Computed values

We ran SCAN+rVV10 on La2ScInO6 in C2/m and found that its calculated band gap is 4.75 eV.
We ran MS2 on trigonal MnAs2O6 in P-31m (at the lattice parameters of MnSb2O6) (remark: doubtful: the gap is so narrow that the bands may be crossed or inverted) and found that its calculated band gap is 0.06 eV.
We ran HSE06 on triclinic Mg2Y2Rh4SnSi3 in P-1 (P-1 site ordering, fraction of unlike pairs = 42%) and found that its calculated band gap is 0.00 eV.
We ran LDA on Lu4P3Bi in Pm-3m and found that its calculated band gap is 0.00 eV.
When monoclinic Zn2GeAs3 in Cm (at the lattice parameters of Zn2SnAs3) is calculated with HSE06, the calculated band gap is 0.00 eV.
When Ca2Pd6Ga in C2/m (-1% uniaxial strain along [100]) is calculated with PBEsol, the calculated band gap is 0.00 eV.
We ran r²SCAN+rVV10 on monoclinic Pt2Sn3 in P21/m ((010)-plane biaxial strain: +3%) and found that its calculated band gap is 0.00 eV.
When triclinic TiNiAl4 in P-1 is calculated with HSE06, the calculated band gap is 0.00 eV.
We ran rSCAN on orthorhombic ordered Ti0.75Hf0.25C in Cmmm ((001)-plane biaxial strain: -1%) and found that its calculated band gap is 0.00 eV.
When monoclinic Ag2B2S2TeSe in C2 is calculated with HSE06, the calculated band gap is 1.98 eV.
We ran GW (G₀W₀@r²SCAN) on rhombohedral LiAuBr2 in R-3m and found that its calculated band gap is 5.00 eV.
We ran HSE06 on tetragonal Ga4P3Bi in I-42m and found that its calculated band gap is 1.24 eV.
When stannite Cu2ZnGeTe4 (+2.25% shear, axes [001] and [100]) is calculated with HSE06, the calculated band gap is 0.33 eV.
When tetragonal BaCuSeF in P4/nmm (at the lattice parameters of SrCuSeF) is calculated with DD-r²SCANH, the calculated band gap is 2.82 eV. Experimentally, unstrained BaCuSeF (P4/nmm) has a band gap of 3.0 eV (optical measurement).
When triclinic C12H10Br2ZnN2O4 in P-1 is calculated with GW (G₀W₀@r²SCAN), the calculated band gap is 4.52 eV.
When monoclinic SnGeSSe in P21/m is calculated with B3LYP, the calculated band gap is 1.98 eV.
We ran LDA on trigonal Cu2TiN2 in P-3m1 and found that its calculated band gap is 0.00 eV.
When monoclinic Zr2V2B3 in C2/m (+2% biaxial strain in (010), no Poisson relaxation) is calculated with PBEsol, the calculated band gap is 0.00 eV.
When orthorhombic CO2 in Pnma is calculated with DD-r²SCANH, the calculated band gap is 12.03 eV.
We ran PBEsol on monoclinic Mg3Cd2Zn3O8 in Cm and found that its calculated band gap is 0.60 eV.
We ran SCAN+rVV10 on C2H9N4O4P in Cc (at 3 GPa) and found that its calculated band gap is 5.39 eV.
When SnPt2S4Se2 in P3m1 (+1.5% biaxial strain in the (0001) plane) is calculated with LDA, the calculated band gap is 0.32 eV.
When monoclinic La6HfSc2 in C2/m is calculated with r²SCAN-L, the calculated band gap is 0.00 eV.
When MgLi2GeSe4 in I-42m is calculated with PBEsol0, the calculated band gap is 3.30 eV.